Computed values

compound & space group & system & method & remark & total magnetic moment per atom [μB/atom] & experimental value \\
\hline
Co4Ti3Al & Im-3m & - & WC & - & 0.31 & - \\
Sr2Mn2OTe2F2 & I4/mmm & -1.5% uniaxial strain along [110] & EV93 & - & 0.00 & - \\
eta-Mn3N2 & I4/mmm & -1.6% uniaxial strain along [001] & DFT-LDA & - & 0.00 & - \\
Rb$_{4}$IrO$_{4}$ & C2/m & - & GGA-PBEsol & - & 0.33 & - \\
MnIr$_{5}$ & P2/m & - & GGA-PBEsol & doubtful: it relaxed to a cell whose proportions differ from the given one's by over 8% & 0.28 & - \\
FeNi$_{4}$ & Immm & -1.5% biaxial strain parallel to (100) & r²SCAN & - & 1.15 & unstrained FeNi4 (fcc, Fm-3m): saturation moment per atom 1 μB (0 K) \\
Fe2NiGa & F-43m & - & r²SCAN & - & 1.32 & saturation moment per atom 1.222 μB (inverse Heusler, Hg2CuTi type, SQUID magnetometry) \\
TlNiF$_{6}$ & R$\bar{3}$ & - & AM05 & - & 0.12 & - \\
RhAg & Pm-3m & - & optB88-vdW & - & 0.54 & - \\
CoPtGe & F$\bar{4}$3m & using the RhPtGe cell parameters & SCAN & doubtful & 0.40 & - \\
Co7Al & Fm-3m & - & HSE & - & 1.42 & - \\
KFeF$_{6}$ & R$\bar{3}$m & - & r²SCAN & - & 0.38 & - \\
DyTi$_{2}$Co$_{2}$ & I4/mmm & -1.5% uniaxial strain parallel to [100] & PBEsol+U+SOC & - & 1.03 & - \\
Cd$_{3}$Nd & Fm$\bar{3}$m & - & GGA-PBEsol & not the ground state & 0.88 & - \\
TaMnCrS$_{6}$ & Cm & - & r²SCAN & - & 0.67 & - \\
nickel tungstate & P2/c & -1% biaxial strain parallel to (001) & TASK & not the ground state & 0.33 & - \\